Calculated properties

Compound & Space group & Theory & Volume [Å³ per atom] & observed \\
\hline
RhS$_{24}$Sc$_{23}$Te$_{12}$ & No. 25 & HSEsol & 24.1 & - \\
As$_{2}$In$_{6}$SSe$_{5}$ & No. 25 & r2SCAN+rVV10 & 28.9 & - \\
N$_{27}$Zr$_{26}$ & No. 225 & DFT-LDA & 11.7 & - \\
Ag$_{2}$CsTe$_{2}$ & No. 139 & r2SCAN meta-GGA & 32.9 & - \\
Be$_{13}$Se$_{15}$ & No. 8 & r2SCAN+rVV10 & 18.0 & - \\
Y2Bi4S9 & C2/m & r2SCAN+rVV10 & 26.0 & - \\
NaNbO$_{3}$ & No. 13 & r2SCAN meta-GGA & 13.6 & NaNbO3 (Pbcm): volume = 11.89 Å³/atom (diffraction) \\
Ca2Cd15Al2Si6O32 & P-1 & r2SCAN meta-GGA & 13.3 & - \\
Ru3Rh & P-3m1 & r2SCAN meta-GGA & 13.6 & - \\
Ni$_{2}$P$_{2}$Y & No. 139 & r2SCAN meta-GGA & 13.9 & - \\
P$_{4}$Si$_{28}$Zn$_{5}$ & No. 10 & r2SCAN+rVV10 & 21.0 & - \\
NaNb$_{4}$Sr$_{2}$Zn$_{12}$ & No. 160 & r2SCAN+rVV10 & 19.4 & - \\
AsGeNb & No. 129 & revTPSS & 16.7 & - \\
CsScSeTe & No. 15 & r2SCAN+rVV10 & 39.3 & - \\
Be$_{3}$N$_{4}$W & No. 164 & r2SCAN meta-GGA & 9.4 & - \\
GeO$_{6}$Sr$_{2}$Ti & No. 225 & HSEsol & 11.1 & - \\